Simulation summary

With WC, we obtain for HgCuO in P2_1/m (remark: doubtful: it includes the strain energy of another functional's geometry) a formation enthalpy of -0.2 eV per atom.

Calculations on Hf4MnPd3 in P4/mmm with r2SCAN yield a formation enthalpy of -0.5 eV per atom.

With HSE06+D3(BJ), we obtain for gamma-indium(II) selenide in R3m (remark: doubtful: it includes the strain energy of another functional's geometry) a formation enthalpy of -0.6 eV per atom. Experiment gives it a formation enthalpy of -118 kJ/mol (powder, 298 K, standard enthalpy from Barin's thermochemical tables).

Calculations on B7N4P3 in I-4m2 with PET-MAD-S 1.6 (machine-learned potential) yield a formation enthalpy of -0.6 eV per atom.

With rVV10, we obtain for C10H4Cl2N4S4 in P2_1/c a formation enthalpy of 0.0 eV per atom.

With LDA, we obtain for Ba4Si2N4Br2ICl in P1 (remark: doubtful: it includes the strain energy of another functional's geometry) a formation enthalpy of -1.7 eV per atom.

With MACE-MPA-0 (machine-learned potential), we obtain for CdPb4Se5 in I4/mmm a formation enthalpy of -0.5 eV per atom.

With AM05, we obtain for MgGa6Al in P4/mmm (remark: doubtful: it includes the strain energy of another functional's geometry) a formation enthalpy of 0.0 eV per atom.

With revTPSS, we obtain for IrNTe in P2_1/c a formation enthalpy of 0.4 eV per atom.

With LAK, we obtain for AgSc2CSn in P4/mmm a formation enthalpy of -0.3 eV per atom.

Calculations on Ni5BiIn9 in P31m with AM05 (remark: doubtful: it includes the strain energy of another functional's geometry) yield a formation enthalpy of 0.1 eV per atom.

Calculations on RbGaAsH in P6_3mc with HSE06 yield a formation enthalpy of -0.4 eV per atom.